Simulation summary

Within hybrid DFT (HSE06), MgBON [Pca21] is found to have an average volume per atom of 8.3 Å3/atom.
Measurements on Cd2P2O7 (P-1) find a volume of 12.12 Å³/atom (292 K, diffraction). Within hybrid DFT (HSE06), Cd2P2O7 [P-1] is found to have an average volume per atom of 12.6 Å3/atom.
Within DFT (r2SCAN), ZrPd3In2 [P-3m1] is found to have an average volume per atom of 17.7 Å3/atom.
NaAgGa2O4 [I-4] was studied in DFT (r2SCAN), where its average volume per atom equals 13.2 Å3/atom.
Experimentally, Cu (Fm-3m) has a volume of 11.49 Å³/atom (180 K, diffraction). copper (Cu) was studied in r2SCAN+rVV10, where its average volume per atom equals 11.3 Å3/atom.
Within DFT (r2SCAN), Sc3GeN2 [C2/m] is found to have an average volume per atom of 15.2 Å3/atom.
Within DFT (r2SCAN), KMg5Ga3 [Cmcm] is found to have an average volume per atom of 24.9 Å3/atom.
Pd6Ag3Sn [C2/m] was studied in DFT (r2SCAN), where its average volume per atom equals 16.0 Å3/atom.
SrSnGeO5 [C2/c] was studied in hybrid DFT (HSE06), where its average volume per atom equals 13.6 Å3/atom.
Within r2SCAN+U, LiUO3 [R3c] is found to have an average volume per atom of 12.8 Å3/atom.
Within r2SCAN+U, Mn3Ga2O8 [C2/m] is found to have an average volume per atom of 11.4 Å3/atom.
Within DFT (r2SCAN), Y3Zr2N4 [P-3m1] is found to have an average volume per atom of 15.2 Å3/atom.
TlCuTiS3 [Cmcm] was studied in r2SCAN+rVV10, where its average volume per atom equals 19.6 Å3/atom.
Within r2SCAN0, Zn3BeTe4 [I-42m] is found to have an average volume per atom of 26.8 Å3/atom.
Experimentally, Tl3AgTe2 (P21/c) has a volume of 30.15 Å³/atom (diffraction). Within r2SCAN+rVV10, Tl3AgTe2 [P21/c] is found to have an average volume per atom of 30.6 Å3/atom.
In experiments on Ca2N (R-3m), the volume is 24.02 Å³/atom (298 K, diffraction). calcium subnitride (Ca2N) [R-3m] was studied in DFT (r2SCAN), where its average volume per atom equals 24.0 Å3/atom.